First-principles data

In experiments on Rb2O (Fm-3m), the volume is 25.52 Å³/atom (diffraction). According to r2SCAN, antifluorite Rb2O (space group Fm-3m, no. 225) has a mean atomic volume of 25.6 Å³ per atom.
At the r2SCAN level, BaCaPd2O5 (space group P21/m, no. 11) shows a calculated direct band gap of 0.19 eV.